DFT results

Ni2MgSb in Fm-3m | MACE-MPA-0 (machine-learned potential) | V/N: 14.9 Å3/atom; vs lab value: volume 13.84 Å³/atom (diffraction)
Cs5HBr4 in No. 87 | r2SCAN | V/N: 46.3 Å3/atom
tin diselenide in No. 122, uniaxial strain ε = -4.5% along [110] | r2SCAN | V/N: 31.6 Å3/atom; vs lab value: unstrained SnSe2 (P-3m1): volume 25.74 Å³/atom (diffraction)
KMg4As3 in No. 123 | LDA | V/N: 23.9 Å3/atom